| Crystal | Symmetry | System | Functional | Remark | Result | measured |
|---|---|---|---|---|---|---|
| C₂N₂S | Pbca | (100) in-plane biaxial strain of +1% | rVV10 | - | volume 17.1 Å³/atom | unstrained C2N2S (Pbca): volume = 18.88 Å³/atom (diffraction) |
| ZnAuCu₃ | C2/c | - | PET-OMat-S (machine-learned potential) | without LO-TO splitting | top optical phonon 214 cm-1 | - |
| Sn₂CoPd₉ | P4/mmm | - | SevenNet-0 (machine-learned potential) | - | lowest optical phonon at the zone centre (negative if imaginary) 54.38 cm⁻¹ | - |
| BiCa₂SbO₆ | R3̄ | - | r2SCAN | - | median energy of the optical transitions 7.396 eV | - |
| ZnCd₂Mg₃Se₆ | P3m1 | - | PBEsol | - | hole mass (harmonic mean over directions) 0.380 m_e; shear modulus (Hill average) 15.53 GPa; Young's modulus (Hill average) 42.31 GPa; elastic constant C11 72.69 GPa; elastic constant C12 42.67 GPa | - |
| C₅H₅NTe₃ | P1̄ | at 4.5 GPa | PBE0-1/3 | doubtful | calculated band gap 1.85 eV | - |
| EuMg2 | P6/mmm | - | MACE-MPA-0 (machine-learned potential) | doubtful: it relaxed to a cell whose proportions differ from the given one's by over 8% | shear modulus (Hill average) 15.95 GPa; Young's modulus (Hill average) 39.18 GPa; Poisson's ratio (Hill average) 0.228; longitudinal speed of sound in a polycrystal 3.490 km/s; transverse speed of sound in a polycrystal 2.072 km/s; elastic Debye temperature 220.1 K | - |
| Ti4MoRh3 | P4/mmm | - | TM | doubtful: it includes the strain energy of another functional's geometry | energy of formation -0.62 eV/atom | - |
| Cu₄Pt₃ | R3m | (0001) in-plane biaxial strain of -1% | HSE12s | - | calculated band gap 0.00 eV | - |
| CO₂ | P4₂/mnm | at 1.5 GPa | r2SCAN+D3(BJ) | without LO-TO splitting | top optical phonon 2373 cm-1 | CO2 (alpha-CO2 (cubic), Pa-3): highest zone-centre phonon = 2344 cm⁻¹ (film, 65 K, infrared transmission spectroscopy) |
| IrTi | Pm3̄m | at 12 GPa | AM05 | - | volume 13.9 Å³/atom | IrTi (P4/mmm) at ambient pressure: volume = 15.21 Å³/atom (diffraction) |
| Ni₇Pt | P6̄m2 | biaxially strained by +2.4% in the (0001) plane, cell otherwise fixed | PBEsol | doubtful | energy relative to the unstrained cell 20.64 meV/atom | - |
| BiSb6As | R3m | - | r2SCAN+rVV10 | - | calculated band gap 0.00 eV | - |
| Sn₂AuNi₉ | P4/mmm | - | r2SCAN | - | net moment 0.23 μB/atom | - |
| ZnCuRuMg | Pmmm | (001) in-plane biaxial strain of +3.6% | WC | - | density of states within about 0.2 eV of the Fermi level 0.507 states/eV per atom; mean Fermi velocity 3.810 10⁵ m/s; energy relative to the unstrained cell 24.51 meV/atom; mean in-plane stress, positive in tension 7.243 GPa | - |
| PdPt₉Mg₂ | P4/mmm | - | rev-vdW-DF2 | - | volume 15.3 Å³/atom | - |
| ZrLa₂O₂ | I4/mmm | - | r2SCAN | - | energy of formation -1.95 eV/atom | - |
| C₈H₁₈N₂O₄ | C2/m | - | ωB97X | - | calculated band gap 12.00 eV | - |
| Pd₅Co | P6̄m2 | - | MVS | - | net moment 0.64 μB/atom | - |
| ZrSc₂Sr₃O₉ | P3̄m1 | - | vdW-DF2 | - | calculated band gap 0.00 eV | - |
| SnGaNb₆ | Pm3̄ | - | SevenNet-0 (machine-learned potential) | - | energy of formation -0.19 eV/atom | - |
| Nb4Al3Mo2 | P-3m1 | - | PBEsol | - | lowest optical phonon at the zone centre (negative if imaginary) 91.89 cm⁻¹ | - |
| O | P4₂/mnm | - | rVV10 | - | mean electron mass 1.75 m_e | - |
| SiGe | P6̄m2 | biaxially strained by +1.5% in the (101̄0) plane, cell otherwise fixed | evGW0@r2SCAN | - | calculated band gap 0.89 eV | Si0.5Ge0.5 (alloy, amorphous): optical gap = 1.43 eV (film, hydrogenated a-Si,Ge:H, about 50 at.% Ge, magnetron sputtered, Tauc plot) |